Computed values

Compound  Space group  Case  Functional  Remark  Result  measured
SrZnCdF6  P312, #149  +1% isotropic strain within the (0001) plane  DFT-HSE06  -  theoretical minimum direct band gap 6.703 eV; energy relative to the unstrained structure 0.838 meV per atom; mean in-plane stress σ∥ (positive = tensile) 0.861 GPa  -
Ca2AlVO6  Fm-3m, #225  -  DFT-HSE06  -  theoretical minimum direct band gap 2.632 eV  -
RbYTe2  R3m  -  B1WC  -  theoretical minimum direct band gap 2.858 eV  -
LiCuSc2Se4  I-42m  +3.6% shear strain between [100] and [001]  DFT-HSE06  -  theoretical minimum direct band gap 2.635 eV  -
CaAg2S4  I41/a, #88  -  DFT-HSE06  -  theoretical minimum direct band gap 0.329 eV  -
RbBrF2  R-3m  on the lattice of KBrF2  DFT-PBEsol  doubtful: a control may not isolate what it is meant to, or may not be quite as described  theoretical minimum direct band gap 2.810 eV  -
BeMgSn2As4  I-42m, #121  -  DFT-PBEsol  doubtful: the gap is so narrow that the bands may be crossed or inverted  theoretical minimum direct band gap 0.167 eV  -
tantalum(V) oxide  Cmmm, #65  +2.4% isotropic strain within the (010) plane  DD-RSH-CAM  -  theoretical minimum direct band gap 4.689 eV  unstrained Ta2O5 (Amm2): band gap 4.0 eV (powder, diffuse reflectance)
Ca3Zn3BiAs2H3  R3, #146  in the Ca3Zn3BiSb2H3 lattice  DFT-HSE06  -  theoretical minimum direct band gap 1.599 eV  -
BaPdTe  F-43m, #216  -  B1WC  -  theoretical minimum direct band gap 1.609 eV  -
Ba3TaN3  Cmcm  -  DFT-HSE06  -  theoretical minimum direct band gap 1.121 eV  -
B3 magnesium selenide  -  -1.2% isotropic strain within the (001) plane  WC  -  theoretical minimum direct band gap 2.626 eV  unstrained MgSe (zinc blende, F-43m): band gap 4.05 eV (300 K)
cadmium cyanamide  R-3m, #166  under uniaxial strain of +1.5% in the [11-20] direction, other dimensions fixed  DFT-HSE06  -  theoretical minimum direct band gap 3.628 eV  -
Sc2AlN3  P21/m, #11  -  DFT-HSE06  -  theoretical minimum direct band gap 1.491 eV; direction-averaged hole mass mh (harmonic mean) 0.416 m0  -
MgGaAlSeS2Te  P1, #1  +1.6% isotropic strain within the (001) plane  HSE12  -  theoretical minimum direct band gap 3.311 eV; energy relative to the unstrained structure 1.826 meV per atom; mean in-plane stress σ∥ (positive = tensile) 0.705 GPa  -
zinc-blende gallium antimonide  -  +1.2% isotropic strain within the (111) plane  sX-LDA  -  theoretical minimum direct band gap 0.202 eV  unstrained GaSb (cubic, F-43m): band gap 0.72 eV (300 K)
BaFBr  Pnma, #62  -  DFT-PBEsol  -  theoretical minimum direct band gap 4.864 eV  BaFBr (P4/nmm): optical gap 7.6 eV (excitation spectrum threshold)
Cd4Zn2SSe5  P3m1, #156  -  PBE0+SOC  -  theoretical minimum direct band gap 2.163 eV  -
Li5PTe  P4/mmm, #123  -  DFT-HSE06  -  theoretical minimum direct band gap 2.335 eV  -
La2Sc2InN5  R3m, #160  -  DFT-PBEsol  -  theoretical minimum direct band gap 0.625 eV  -
ordered Ga0.4Sc0.6N  R3m, #160  -  DFT-r2SCAN  -  theoretical minimum direct band gap 2.664 eV  -
WMo3Te8  Imm2  -  GW (G₀W₀@r²SCAN)  -  theoretical minimum direct band gap 1.344 eV  -
calcium hafnate  R-3, #148  -  PBEsol+U  -  theoretical minimum direct band gap 5.095 eV  -
aluminium oxide  R3m, #160  -  DFT-HSE06  -  theoretical minimum direct band gap 6.059 eV  Al2O3 (hR10, R-3c): band gap 8.7 eV (ceramic, >99% purity)